Computed values

- hexagonal zinc telluride (P63mc): PBE unit-cell parameter a 4.348 Å, lattice parameter c 7.153 Å, D_calc 5.472 g/cc, average nearest-neighbor distance 2.668 Å, shortest interatomic distance 2.668 Å [observed: a = 4.31, c = 7.09 Å (wurtzite, 298 K); ZnTe (zincblende, F-43m): density = 5.64 g/cm³]
- zinc-blende ZnS (F-43m): PBEsol unit-cell parameter a 5.357 Å, D_calc 4.211 g/cc, average nearest-neighbor distance 2.320 Å, mean nearest-neighbour (NN) distance of zinc for a coordination number of 4 2.320 Å [observed: a = 5.41 Å (cubic, 300 K), density = 4 g/cm³ (sphalerite, natural, 1.18 wt% Fe)]
- Si4Ge3Sn (P3m1): PBE unit-cell parameter a 4.034 Å, lattice parameter c 13.29 Å
- In3PAs2 (P3m1), S_P, 1 of 4 replaced: PBEsol unit-cell parameter a 4.281 Å, lattice parameter c 10.43 Å, mean distance between the dopant and its 4 nearest neighbours 2.656 Å, change in average atomic volume 1.266 %
- Ba2SrPt3Sb3 (R32): PBEsol unit-cell parameter a 7.846 Å, lattice parameter c 14.19 Å, D_calc 8.643 g/cc, average nearest-neighbor distance 2.907 Å, shortest interatomic distance 2.604 Å
- TaNb5N6 (P-6m2): r²SCAN unit-cell parameter a 2.951 Å, lattice parameter c 17.28 Å
- TiMoS4 (P-6m2), As_S (next to 3 Mo), 1 of 16 replaced: r2SCAN+D3(BJ) unit-cell parameter a 3.266 Å, lattice parameter c 11.94 Å, mean distance between the dopant and its 3 nearest neighbours 2.537 Å, change in average atomic volume -0.234 %
- Ti2GeSi3 (P2): r²SCAN unit-cell parameter a 4.837 Å, b-axis length 8.330 Å, lattice parameter c 4.927 Å
- HfTiN2 (P-3m1), C_N, with 5.56% carbon: r²SCAN unit-cell parameter a 3.090 Å, lattice parameter c 5.343 Å, mean distance between the dopant and its 6 nearest neighbours 2.215 Å, change in average atomic volume 0.534 %
- Lu3TaO7 (C2221): PBEsol unit-cell parameter a 7.419 Å, b-axis length 10.30 Å, lattice parameter c 7.296 Å, D_calc 9.739 g/cc, average nearest-neighbor distance 2.074 Å, mean nearest-neighbour (NN) distance of lutetium for a coordination number of 6 2.273 Å
- SnSiGe2 (I-42d): r²SCAN unit-cell parameter a 5.842 Å, lattice parameter c 11.54 Å
- Ag10SbPS8 (Cm): r²SCAN unit-cell parameter a 12.21 Å, b-axis length 7.663 Å, lattice parameter c 8.891 Å
- NaLaO2 (I41/amd), Cd substituting for Na, 1 in 8: PBE unit-cell parameter a 4.818 Å, lattice parameter c 11.68 Å, mean distance between the dopant and its 4 nearest neighbours 2.517 Å, change in average atomic volume 1.279 %
- GaAl3P2As2 (Pm): r²SCAN unit-cell parameter a 6.819 Å, b-axis length 3.938 Å, lattice parameter c 6.820 Å
- TiSnS4 (P2/m): PBE+D3(BJ) unit-cell parameter a 5.569 Å, b-axis length 3.521 Å, lattice parameter c 6.240 Å, D_calc 4.002 g/cc, average nearest-neighbor distance 2.467 Å, lattice parameter β (conventional cell) 91.22 degrees
- Pb2SSe (Pmmn): PBE unit-cell parameter a 4.321 Å, b-axis length 6.125 Å, lattice parameter c 8.652 Å
- In2GaAsSb2 (P3m1): PBEsol unit-cell parameter a 4.412 Å, lattice parameter c 21.69 Å
- trigonal selenium, Sb_Se, 1 of 27 replaced: PBE+D3(BJ) unit-cell parameter a 4.116 Å, lattice parameter c 5.167 Å, mean distance between the dopant and its 2 nearest neighbours 2.672 Å, change in average atomic volume 0.115 %
- Cd2Mn3Te5 (Cm): PBEsol (remark: not the ground state) unit-cell parameter a 7.802 Å, b-axis length 4.505 Å, lattice parameter c 18.34 Å
- MgZnO2 (C2), Al_Zn (site 3 of 3), 1 of 9 replaced: PBEsol unit-cell parameter a 4.573 Å, b-axis length 13.66 Å, lattice parameter c 4.559 Å, mean distance between the dopant and its 4 nearest neighbours 1.806 Å, change in average atomic volume 0.121 %
- W3MoTe8 (P-6m2): rev-vdW-DF2 unit-cell parameter a 3.536 Å, lattice parameter c 28.21 Å
- zinc metasilicate (C2/m), Cl_O (next to 2 Si and 1 Zn), 1 of 18 replaced: PBE unit-cell parameter a 11.19 Å, b-axis length 2.863 Å, lattice parameter c 7.605 Å, mean distance between the dopant and its 3 nearest neighbours 2.365 Å, change in average atomic volume 5.103 %
- chalcopyrite BeSiAs2, Ge_As, 1 of 16 replaced: r²SCAN unit-cell parameter a 5.326 Å, lattice parameter c 10.72 Å, mean distance between the dopant and its 4 nearest neighbours 2.330 Å, change in average atomic volume 0.105 %
- B2 CoFe (Pm-3m): PBE unit-cell parameter a 2.842 Å [observed: a = 2.856 Å (wairauite)]
- Ga2SeTe, sheet: PBEsol unit-cell parameter a 3.907 Å, average nearest-neighbor distance 2.505 Å, thickness t measured between outermost atomic centres 4.894 Å, mean nearest-neighbour (NN) distance of tellurium for a coordination number of 3 2.626 Å
- InAlP2 (Cm): PBEsol unit-cell parameter a 14.85 Å, b-axis length 4.000 Å, lattice parameter c 6.921 Å, D_calc 3.719 g/cc, average nearest-neighbor distance 2.411 Å, lattice parameter β (conventional cell) 117.7 degrees
- EuGe2-type calcium disilicide: PBE unit-cell parameter a 3.895 Å, lattice parameter c 4.927 Å [observed: a = 3.85, c = 5.2 Å (diffraction)]
- Al5P2As3 (R3m), Zn_Al (site 2 of 5), 1 of 20 replaced: PBEsol unit-cell parameter a 3.947 Å, lattice parameter c 48.72 Å, mean distance between the dopant and its 4 nearest neighbours 2.418 Å, change in average atomic volume -0.226 %
- K2MnTe2 (C2/c), Bi_Mn, 1 of 6 replaced: PBE unit-cell parameter a 10.34 Å, b-axis length 14.37 Å, lattice parameter c 7.294 Å, mean distance between the dopant and its 4 nearest neighbours 3.165 Å, change in average atomic volume 3.650 %
- A15 Mo3Ge, Ga_Ge, with 12.5% gallium: r²SCAN unit-cell parameter a 4.940 Å, mean distance between the dopant and its 12 nearest neighbours 2.763 Å, change in average atomic volume -0.020 %
- Li7TaO6 (R3): LDA unit-cell parameter a 5.435 Å, lattice parameter c 14.39 Å
- SnGeSi2O8 (Immm), Al_Si, with 25% aluminum: PBEsol unit-cell parameter a 5.799 Å, b-axis length 6.208 Å, lattice parameter c 6.317 Å, mean distance between the dopant and its 6 nearest neighbours 1.900 Å, change in average atomic volume 1.811 %